Simulation summary

formula, symmetry, functional, V/N [Å³ per atom], experiment
thorium orthosilicate, "I41/a, No. 88", HSE06, 12.0, ThSiO4 (I41/amd): volume = 13.43 Å³/atom (diffraction)
ThFe2Be2, "Fmmm, No. 69", r2SCAN, 14.7, -